Calculated properties

SCAN+rVV10 run on FeSi (space group R3̄m, no. 166) finished: N(E) within ~0.4 eV of EF = 0.392 states/eV per atom
HSE06 run on Sn₂SiC (space group Cm, no. 8) finished: N(E) within ~0.4 eV of EF = 0.083 states/eV per atom
BEEF-vdW run on Zr2TiTe2 (space group Cmcm) finished: N(E) within ~0.4 eV of EF = 0.797 states/eV per atom, mixing enthalpy with respect to I4/mmm Zr₃Te₂ and I4/mmm Ti₃Te₂ = 32.66 meV per atom
PBEsol run on Zr₄TiNbN₆ (space group P3m1, no. 156) finished: N(E) within ~0.4 eV of EF = 0.354 states/eV per atom, Hill-averaged shear modulus GH = 160.9 GPa, aggregate Young's modulus Y (VRH) = 405.4 GPa, c11 = 477.5 GPa, c12 = 162.0 GPa, c13 = 202.0 GPa
MS-PBEl run on Y₄Hf₃ZrPb₄ (space group C2/m, no. 12), in the Y₄Hf₃ZrSb₄ lattice finished: N(E) within ~0.4 eV of EF = 1.055 states/eV per atom
PBEsol run on CaBi (space group P6₃/mmc, no. 194) finished: N(E) within ~0.4 eV of EF = 0.339 states/eV per atom
vdW-DF run on HfMoTe₄ (space group P2, no. 3) finished: N(E) within ~0.4 eV of EF = 0.742 states/eV per atom
PBEsol+U run on SrTaO2 (space group C2/m) finished: N(E) within ~0.4 eV of EF = 0.492 states/eV per atom
MS-PBEl run on TiO₃ (space group R3̄c, no. 167), in the IrO₃ lattice finished: N(E) within ~0.4 eV of EF = 0.344 states/eV per atom, spin polarization near the Fermi level = -99.83 %, maximum local spin moment = 0.620 μB
r2SCAN run on Pt3Co (space group Pm-3m) finished: N(E) within ~0.4 eV of EF = 0.791 states/eV per atom, spin polarization near the Fermi level = -18.13 %, frequency of the highest optical mode at Γ in the computed cell = 221.8 cm^-1, maximum local spin moment = 2.283 μB [measured: ordered moment = 1.64 μB (for Co, polarized neutron diffraction)]
HSE06 run on Hf₂TiZr₆Ag₃ (space group Cmmm, no. 65), +3% biaxial (001) strain at constant perpendicular cell length finished: N(E) within ~0.4 eV of EF = 0.732 states/eV per atom, E_strain = 24.51 meV per atom, average in-plane stress (tensile positive) = 5.914 GPa
LDA run on L12 TiPd₃ finished: N(E) within ~0.4 eV of EF = 0.937 states/eV per atom